DFT results

DFT (LDA) gives RuOCl2 (Immm) a volume of 17.1 Å³/atom. DFT-PBE gives α-LiGaO2 (R-3m) a volume of 9.3 Å³/atom. Experiment gives LiGaO2 (Pna21) a volume of 10.75 Å³/atom (diffraction). PET-MAD-S 1.6 (machine-learned potential) gives YTeF (P4/nmm) a volume of 20.8 Å³/atom. DFT-PBEsol predicts that SnGe2O6 (C2/c) has a volume of 13.4 Å³/atom.